First-principles data

RbO2F2 (010) (space group C2/m), t_film = 8.8 Å; DFT-r2SCAN (remark: doubtful: it includes the strain energy of another functional's geometry); surface energy -0.04 J/m2
Cu2SrSiS4 (100) (space group I-42m), t_film = 9.2 Å; SG4 (remark: doubtful: it includes the strain energy of another functional's geometry); surface energy 0.43 J/m2
InSbSe3 (space group P3m1), sheet, 1 layer; N12-SX; calculated smallest direct gap 1.771 eV [experiment: bulk InSbSe3 (Pnma): band gap 0.92 eV (optical measurement)]
Ga3CuIr4 (space group I4/mmm); DFT-r2SCAN; density of states within about 0.4 eV of the Fermi level 0.338 states/eV per atom
Cu2GaAlS4 (space group I-42m); DFT-r2SCAN; lattice constant a 5.251 Å; lattice constant c 10.70 Å
ordered Hf0.5Ti0.5Te2 (space group P2/m), 2D sheet, thickness of 3 layers; r2SCAN+D3(BJ); cleavage energy 0.40 J/m2
TiCuB (space group Cmcm), C substituting for B, 1 in 10; r2SCAN+D3(BJ)-ATM; density of states within about 0.4 eV of the Fermi level 0.271 states/eV per atom
enargite-type Cu3PS4; DFT-r2SCAN; lattice constant a 7.216 Å; lattice constant b 6.287 Å; lattice constant c 6.036 Å [experiment: a = 7.282, b = 6.339, c = 6.075 Å (diffraction, on the paper's own axes)]
MoO3-II (space group P21/m), Si substituting for Mo, 1 in 8; TM; net spin moment of the cell 1.999 μB; largest spin moment on one atom 1.009 μB
hP12-WB2 (space group P63/mmc); MS1; density of states within about 0.4 eV of the Fermi level 0.259 states/eV per atom
TiSn2O4 (space group P4_2/mbc), Si substitutional on Sn (Si_{Sn}), 1/8 substitution; DFT-HSE06; calculated widest gap near the Fermi level 0.908 eV; calculated gap between filled and empty levels 0.908 eV [experiment: TiSn2O4 (P42/mbc): optical gap 1.5 eV (roughly, the onset of the photovoltage, at an unstated temperature, by surface photovoltage spectroscopy, on a powder)]
CuAg3 (100) (space group P4/nmm), t_film = 4.3 Å; DFT-PBEsol; surface energy 1.31 J/m2
Sn2VS6 (space group R-3), 2D sheet, number of layers: 1; rVV10 (remark: doubtful: the cells may differ in a second way, such as a distortion that only some of them made, so their differences needn't come from the stated change); cleavage energy 0.40 J/m2
PdNb8, (001) surface slab, ~14 Å slab cut parallel to {110} of the cubic parent structure, with Ta occupying the outermost Nb sites; DFT-HSE06; work function 4.88 eV
IrGe2 (110) (space group Fm-3m), t_film = 8.4 Å; r2SCAN+SOC; density of states within about 0.2 eV of the Fermi level 0.523 states/eV per atom
Sc2Cu3AgAl6 (space group P-6m2); DFT-r2SCAN; density 4.713 g/cm³; mean distance to the nearest neighbour 2.587 Å; lattice constant a 5.244 Å; lattice constant c 8.143 Å; mean distance from Cu to its 6 nearest neighbours 2.516 Å; mean distance from Ag to its 6 nearest neighbours 2.600 Å
SnFrTe3 (space group P-1); PET-MAD-S 1.6 (machine-learned potential); bulk modulus 12 GPa
ordered Hg0.4Zn0.3Cd0.3S0.6Te0.4 (space group Cm); SCAN0 (remark: doubtful); calculated band gap 0.43 eV
Ru5Rh (space group R32), (10-10) surface, 4.0 Å film; DFT-r2SCAN; mean distance to the nearest neighbour 2.458 Å; distance between the film's outermost nuclei 2.666 Å; shortest distance between two atoms 2.403 Å
BaTeI (space group C2/m), Se substitutional on I (Se_{I}), 1/10 substitution; DFT-r2SCAN; calculated gap between filled and empty levels 0.000 eV
La2NiZnO6 (space group C2/m), neutral O vacancy (5-fold site), 40-atom cell; DFT-PBEsol (remark: doubtful); net spin moment of the cell 0.216 μB; largest spin moment on one atom 0.192 μB
Co4NbTi (space group C2/m); SOGGA; density of states within about 0.4 eV of the Fermi level 1.427 states/eV per atom
Ir2Co3Y (space group P6/mmm); DFT (LDA); density of states within about 0.4 eV of the Fermi level 1.657 states/eV per atom; spin polarisation near the Fermi level -34.34 %; largest spin moment on one atom 1.193 μB
Co2MoTi3Si3 (010) (space group Amm2), t_film = 16.1 Å; r2SCAN+rVV10; work function 4.18 eV